DFT results

UWB4 (Cmmm); r2SCAN meta-GGA; volume: 11 Å³/atom
Cs2SnBrF5 (I4mm), (110) surface plane; r2SCAN+rVV10; surface energy: 0.2 J/m2
Zr2CoAu2 (I4/mmm); DFT-LDA; energy of formation: -0.5 eV/atom
C15 ScAl2 (Fd-3m); r2SCAN meta-GGA; energy of formation: -0.5 eV/atom; vs lab value: formation enthalpy -0.4892 eV/atom (reaction calorimetry)
NdEuNi3As4 (P4mm); r2SCAN meta-GGA (remark: 4f moments left out); net moment: 0.0 μB/atom
ThRu2SiP (P4/mmm), (001) surface plane; RPBE; adsorption energy of whole N2 in RPBE: -0.46 eV
Pd4S (P-42_1c), (100) surface plane; learned potential, on a structure that it relaxed and DFT didn't; adsorption energy of O by a learned potential, which relaxed the structure: 1.08 eV; adsorption energy of OOH by a learned potential, which relaxed the structure: 3.30 eV; adsorption energy of O less that of OOH by a learned potential, which relaxed the structure: -2.22 eV
C_B(0,0) C_B(1,-1) C_B(1,1) C_N(0,-1) C_N(0,0) C_N(1,1) defect in hBN under (+1, 0)% strain; ΔSCF with r2SCAN; triplet above the ground state: 1.39 eV
ZnCrO4 (Cmcm), ion: Cu, by: interstitial, directions: 1; r2SCAN (on a learned potential's structures, which DFT didn't relax again where its forces were small, with any size correction from that potential's own relaxations); migration barrier for interstitial Cu: 1.33 eV
LaCoNi2 (R-3m); r2SCAN meta-GGA; volume: 15 Å³/atom
Ca4Bi2Te (Pbam); r2SCAN+rVV10; net moment: 0.0 μB/atom
GaOCl (Pca2_1); HSE06 hybrid DFT; calculated least direct gap: 4.37 eV
orthorhombic CaZrO3 (Pnma); r2SCAN meta-GGA; net moment: 0.0 μB/atom
Sc2BBr2 (R-3m); rev-vdW-DF2; net moment: 0.0 μB/atom
Pb3ZnP5O9N5 (P1); r2SCAN meta-GGA; energy of formation: -1.5 eV/atom
ThN2H2 (P-3m1); r2SCAN+rVV10; volume: 13 Å³/atom
Sr2CoFeO6 (I4/mmm); r2SCAN+U; largest atomic moment: 3.29 μB; magnetisation: 0.72 T; size of the spin polarisation at Fermi level: 64 %; vs lab value: SrFe0.5Co0.5O3 (alloy, Pm-3m): saturation moment per atom 0.604 μB
CaSiN2 (I-42d); PBEsol ΔSCF; Stokes shift of Ce³⁺: 0.17 eV
scheelite-type RbTcO4; r2SCAN meta-GGA; density: 3.66 g/cm³; energy above competing phases: -154 meV/atom; cohesive energy: 4.91 eV/atom
Lu2Cu7 (C2/m); r2SCAN meta-GGA; calculated band gap: 0.0 eV
Al4Si2C5 (R-3m); r2SCAN meta-GGA; calculated least direct gap: 2.00 eV
LuIrB4 (Cmmm); r2SCAN meta-GGA; volume: 10 Å³/atom
K3Ag3Bi2 (R-3m), (0001) surface plane; r2SCAN+rVV10; ionisation energy by the slab's functional: 3.12 eV; electron affinity by the slab's functional: 1.89 eV
Sr(SCN)2 (C2/c); r2SCAN meta-GGA; density: 2.52 g/cm³; energy above competing phases: 144 meV/atom; cohesive energy: 5.21 eV/atom
Cs3YAsO3(AsO4) (P3m1); HSE06 hybrid DFT; calculated least direct gap: 5.36 eV
GaAs grown in a hydrogen ambient (10^0 bar, 1000 °C, anion share 0.58) with Be at a doping level of 10^19 cm⁻³; VASP (PBEsol with hybrid band edges); log10 of the holes per cm³: 19.00; log10 of the compensating charge per cm³: 16.41; log10 of the solubility per cm³: 20.53; supersaturation: -0.724 eV
LaCuBeAs2 (P3m1), (01-12) surface; r2SCAN meta-GGA; surface energy: 0.6 J/m2
Rb3W2Co4As6 (I4/mmm), no spin; r2SCAN meta-GGA; volume: 21 Å³/atom
W2Se2IBr (P-4m2); r2SCAN with spin-orbit coupling; Rashba coefficient of the conduction edge in r2SCAN: 0.04 eV Å; valley splitting of the valence edge in r2SCAN: 0.000 meV
Sb/As-terminated Ge(111) (Sb:As = 2:1, ε = +0.7%); DFT (PBEsol) (remark: counted from the hydrogen-terminated face); added surface stress: 0.368 N/m
BaPdP (P2_1/c); r2SCAN meta-GGA; energy of formation: -1.1 eV/atom
MnBrCl (P3m1); r2SCAN+rVV10; volume: 24 Å³/atom